| compound | space group | system | measured | method | average volume per atom [Å3/atom] |
|---|---|---|---|---|---|
| Mn6NiSnZn | Imm2, #44 | - | - | DFT-r2SCAN | 14.6 |
| Y2Mn2GaSi | P4mm | - | - | DFT-PBE | 19.4 |
| barium monoferrite | P6322, #182 | - | BaFe2O4 (Cmc21): volume = 15.40 Å³/atom (diffraction) | DFT-r2SCAN | 16.1 |
| GaMnNi3 | I4mm, #107 | - | - | DFT-r2SCAN | 11.6 |
| OPYZn | R-3m, #166 | - | - | DFT-r2SCAN | 16.4 |
| SrZn(CO3)2 | P-4n2 | - | - | DFT-r2SCAN | 13.4 |
| NdOPZn | R-3m, #166 | - | - | DFT-r2SCAN | 17.8 |
| AlMn2V | Fm-3m, #225 | - | - | DFT-r2SCAN | 13.9 |
| Cs3MoO3F3 | R3 | - | - | DFT-r2SCAN | 21.6 |
| Hf2OsIrP2 | P-62m | no spin | - | DFT-r2SCAN | 15.1 |
| MnV | Pm-3m, #221 | - | volume = 12.19 Å³/atom (diffraction) | DFT-PBEsol | 11.4 |
| Cl2KMn | P4/mmm, #123 | - | - | r2SCAN+U | 26.9 |